When CsCl-type MgPd (Pm-3m) is calculated with r2SCAN (remark: doubtful: the k-mesh, or the interpolation on it, may be too coarse), the electronic DOS in a window of about ±0.2 eV centered on the Fermi energy is 0.431 states/eV per atom and the average v_F is 8.272 10⁵ m/s.
We ran PBEsol on GaBPSb (P3m1) (-4.5% [0001] uniaxial strain, lateral dimensions fixed) and found that its E_strained − E_unstrained is 32.17 meV/atom.
We ran GW (G0W0@PBE) on 2H-silicon carbide (pressurized to 6 GPa) and found that its theoretical E_g (direct) is 5.059 eV. In the lab, SiC (3C, F-43m) at ambient pressure shows a smallest direct gap of 5.8 eV (X5v-X1c critical point transition, assigned with band calculation, reflectivity).
We ran PBEsol on hexagonal nickel monosulfide and found that its atomic volume is 12.7 Å³/atom. Measurements on it find a volume of 13.71 Å³/atom (300 K, diffraction).
We ran r2SCAN on LuRu2Sn (Fm-3m) and found that its theoretical band gap is 0.00 eV.
We ran PET-OMAD-S (machine-learned potential) on RuCuTi2 (P4/mmm) and found that its VRH shear modulus G is 65.32 GPa, its VRH Young's modulus is 172.6 GPa, its second-order elastic constant C11 is 267.2 GPa, its second-order elastic constant C12 is 111.5 GPa, its second-order elastic constant C13 is 126.9 GPa and its second-order elastic constant C33 is 192.8 GPa.
We ran PBEsol on K3LiBr4 (Pm-3m) and found that its polycrystalline transverse sound velocity is 1.784 km s⁻¹ and its Debye temperature Θ_D from the average sound velocity is 186.4 K.
We ran SCAN on Mg3As2 (P-3m1) (on the lattice of Mg3Sb2) and found that its theoretical band gap is 0.59 eV. Measurements on unstrained Mg3As2 (cubic, Ia-3) find a band gap of 2.6 eV.
We ran r2SCAN on Hf2NbCN2 (P-3m1) and found that its bulk modulus K is 281 GPa.
When germanium carbide (GeC) (R-3m) is calculated with LDA, the theoretical E_g (direct) is 1.732 eV.
When AlB2-type scandium diboride (+1.5% shear deformation between [11-20] and [1-100]) is calculated with PBEsol, the average nearest-neighbour interatomic distance is 2.029 angstrom, the shortest Sc nearest-neighbour distance is 2.500 angstrom and the longest Sc–neighbour distance in the first coordination sphere is 2.516 angstrom.
We ran PET-OMat-S (machine-learned potential) on Nb2Mo3 (R-3m) and found that its E_f is -0.09 eV per atom.